Simulation summary

At the DFT-PBEsol level, tetragonal Co3 Rh1 Sc4 [P4/mmm] shows a volume of 15.0 Å³ per atom.
At the DFT-HSE06 level, Na4Ag2I5Cl [C2/m] shows a volume of 31.2 Å³ per atom.
According to DFT-HSE06, HfTiGa4Al6 [I-42m] has a volume of 17.5 Å³ per atom.
According to HSE12s, tetragonal ordered Ta₀.₅Nb₀.₅Sn₂ [I422] (biaxial ε∥ = +4.5%, (110) plane) has a volume of 23.6 Å³ per atom.
At the DFT-r2SCAN level, tetragonal Cd4 Cu1 O5 [I4/m] shows a volume of 12.5 Å³ per atom.
According to SevenNet-l3i5+D3(BJ) (machine-learned potential), rhombohedral Br1 H1 S1 Ti1 [R3m] has a volume of 15.7 Å³ per atom.
According to DFT-HSE06, Ag8Ga [I4/mmm] has a volume of 17.5 Å³ per atom.
According to DFT-PBEsol, tetragonal As2 Ga4 N1 P1 [P4̄m2] has a volume of 18.8 Å³ per atom.
According to PET-OMAD-S (machine-learned potential), hexagonal triberyllium dinitride (biaxial ε∥ = +1.5%, (0001) plane) has a volume of 6.9 Å³ per atom. In experiments on unstrained Be3N2 (Ia-3), the volume is 6.75 Å³/atom (diffraction).
At the PET-OMat-S (machine-learned potential) level, La2YBiTe2 [Imm2] (-2.4% uniaxial strain along [001]) shows a volume of 33.2 Å³ per atom.
According to DFT-PBEsol, In5N2PAs2 [R3m] has a volume of 22.1 Å³ per atom.
According to DFT-PBEsol, orthorhombic Ta3 W13 [Amm2] has a volume of 16.0 Å³ per atom.
According to DFT-r2SCAN, orthorhombic Ag1 Se3 Sn2 [Immm] (biaxial ε∥ = -2%, (001) plane) has a volume of 24.0 Å³ per atom.
At the SevenNet-l3i5 (machine-learned potential) level, Nb5Te4 [I4/m] shows a volume of 22.4 Å³ per atom. Experiment gives Nb5Te4 (I4/m) a volume of 21.63 Å³/atom (diffraction).
At the WC level, orthorhombic Hg1 In1 La1 Se3 [Cmcm] shows a volume of 28.4 Å³ per atom.
At the rVV10 level, triclinic C₁₈H₁₂N₂Se₂ [P1̄] (external pressure of 4 GPa) shows a volume of 9.1 Å³ per atom.